Calculated properties

compound, symmetry, system, functional, intraband plasma frequency [eV], measured
hexagonal LuMg₂B₆, "P6/mmm, hexagonal", -, "r2SCAN, from the optical spectrum", 4.15, -
hexagonal Ta₂WB₆, "P6/mmm, hexagonal", -, "r2SCAN, from the optical spectrum", 7.27, -
SrPd2Ga, P63/mmc, -, "r2SCAN, from the optical spectrum", 5.70, -
1T-tantalum diselenide, -, -, "r2SCAN, from the optical spectrum", 4.28, "TaSe2 (P63/mmc): plasma energy 0.746 eV (along c, from the spectral weight below 2,000 cm⁻¹, by infrared reflectivity, on a single crystal)"
tetragonal Ca₃In₁₀Sb₂Te, "P4/mmm, tetragonal", -, "r2SCAN, from the optical spectrum", 4.38, -
orthorhombic BaCaCuGa, "Amm2, orthorhombic", -, "r2SCAN, from the optical spectrum", 3.58, -
cubic ThGe, "Fm-3m, cubic", -, "r2SCAN, from the optical spectrum", 1.70, -
trigonal Ca₂Zr₂S₅, "P-3m1, trigonal", -, "r2SCAN, from the optical spectrum", 3.19, -
cubic V₂RuSi, "F-43m, cubic", -, "r2SCAN, from the optical spectrum", 3.34, -
trigonal Ta₂MoS₆, "P3m1, trigonal", -, "r2SCAN, from the optical spectrum", 2.87, -
B2 YCd, -, -, "r2SCAN, from the optical spectrum", 4.35, -
trigonal Ti₃Ta₂S₇, "P3m1, trigonal", "wavelength: 633, thickness: 10", "r2SCAN+D4, from the optical spectrum", 1.40, -
CuAuGa8, Cmmm, -, "r2SCAN, from the optical spectrum", 7.06, -
cubic Pd₂AlGe, "Fm-3m, cubic", -, "r2SCAN, from the optical spectrum", 6.33, -
trigonal PdPo₃Te₂, "P-3m1, trigonal", -, "r2SCAN, from the optical spectrum", 4.70, -
hexagonal TaMoSe₂S₂, "P-6m2, hexagonal", -, "r2SCAN, from the optical spectrum", 2.19, -
CaTl2Pb, P3121, -, "r2SCAN, from the optical spectrum", 5.34, -
hexagonal Sr₂PdGa₃, "P-6m2, hexagonal", "wavelength: 633, thickness: 10", "PBEsol, from the optical spectrum", 4.66, -
tetragonal Zr₅Ag₄, "I4/mmm, tetragonal", -, "r2SCAN, from the optical spectrum", 3.98, -
cubic Al₆SiP, "Fm-3m, cubic", -, "r2SCAN, from the optical spectrum", 10.73, -
cubic NiZnGe, "F-43m, cubic", -, "r2SCAN, from the optical spectrum", 8.15, -
Li2PtBi, F-43m, -, "r2SCAN+rVV10, from the optical spectrum", 5.91, -
NiPt2Zn3Sn3, I-4m2, -, "r2SCAN, from the optical spectrum", 7.00, -
HgI4, C222, -, "r2SCAN+rVV10, from the optical spectrum", 3.88, -